Calculated properties

When ZnTe (P6422) is calculated with SevenNet-0+D3(BJ) (machine-learned potential), the average volume per atom is 25.3 A^3/atom. As measured, ZnTe (F-43m) has a volume of 28.22 Å³/atom (diffraction). When BaSrAg2P2 (barium strontium silver phosphide) (P-3m1) is calculated with DFT-PBEsol (remark: without LO-TO splitting), the highest optical phonon frequency at Γ is 240 cm-1. When SnPbSi6 (P-42m) is calculated with DFT (LDA), the lowest zone-centre optic mode frequency (negative when imaginary) is 54.55 cm-1. We ran vdW-DF-cx on Zr2S3Se (Pm) and found that its average volume per atom is 23.0 A^3/atom. We ran BLYP on MgCdZn2S4 (P-42m) (remark: doubtful: it includes the strain energy of another functional's geometry) and found that its E_form is -0.98 eV atom⁻¹. We ran LDA (VWN) on beta-W-type Nb3In (-1% biaxial strain in the (110) plane) and found that its density of states N(E) averaged over approximately E_F ± 0.2 eV is 1.503 states/eV per atom. We ran DFT-HSE06 on monoclinic Ag2CO3 (at 10 GPa) and found that its calculated direct band gap is 2.840 eV. When CsAgO2 (cesium silver oxide) (C2/c) is calculated with SevenNet-l3i5+D3(BJ) (machine-learned potential), the average volume per atom is 24.6 A^3/atom. When Ta3NbC2N2 (Pmm2) is calculated with PET-OMat-S (machine-learned potential), the lowest zone-centre optic mode frequency (negative when imaginary) is 92.47 cm-1. We ran DFT-PBEsol on Mo6AlGe (molybdenum aluminum germanide) (Pm-3) and found that its E_form is -0.24 eV atom⁻¹. When Li3Nb3FeOs2Sn3 (Imm2) is calculated with MACE-MPA-0 (machine-learned potential), the G_VRH is 74.58 GPa, the isotropic Young's modulus in the Voigt–Reuss–Hill (VRH) scheme is 196.1 GPa, the ω_max(Γ) of the simulation cell is 442.5 cm-1, the ΔH_mix relative to LiNbFeSn (F-43m) and LiNbOsSn (F-43m) is -3.476 meV per atom, the VRH Poisson's ratio is 0.315 and the longitudinal wave speed c_L in a polycrystal is 5.289 km/s. When Rh2GaB2 (rhodium gallium boride) (I4/mmm) is calculated with DFT (LDA), the E_form is -0.38 eV atom⁻¹. We ran DFT-PBEsol on AgTlSe2 (silver thallium selenide) (R-3m) and found that its average volume per atom is 22.5 A^3/atom. In experiments on AgTlSe2 (P-31m), the volume is 28.01 Å³/atom (diffraction). When In4TeSe2S (Cm) is calculated with HSE06+D3(BJ) (remark: without LO-TO splitting), the highest optical phonon frequency at Γ is 283 cm-1. When Ca5Se4Te (I4/m) is calculated with r2SCAN+rVV10, the hole effective mass (harmonic mean over directions) is 0.412 m_e. When Ga2Se2Te (I4_1md) is calculated with r2SCANh, the average volume per atom is 29.0 A^3/atom. Experimentally, it has a volume of 28.26 Å³/atom (diffraction). When K2YO6Br (Fm-3m) (on the lattice of K2YO6I) is calculated with r2SCAN+D3(BJ)-ATM, the calculated bandgap energy is 0.94 eV. When Mg6HfZr2In3 intermetallic (C2/m) is calculated with DFT-r2SCAN, the E_form is -0.22 eV atom⁻¹. When YMo2Al4 intermetallic (I4/mmm) is calculated with DFT (LDA), the E_form is -0.40 eV atom⁻¹. We ran PET-OMat-S (machine-learned potential) on MgRuCuSn intermetallic (F-43m) and found that its lowest zone-centre optic mode frequency (negative when imaginary) is 111.7 cm-1. When Mg4Mn4Si3Ge (I4mm) (+1.5% uniaxial strain along [110]) is calculated with HISS (remark: not the ground state), the total magnetic moment per atom is 1.44 μ_B/atom. We ran MS0 on SnNi3Ge2 (tin nickel germanide) (P6/mmm) and found that its E_form is -0.29 eV atom⁻¹. We ran DFT-r2SCAN on ZrSnS4 (zirconium tin sulfide) (I-4) and found that its calculated direct band gap is 1.919 eV. When Lu2Pd2PBiO2 (P4mm) is calculated with DFT-HSE06, the average volume per atom is 18.2 A^3/atom.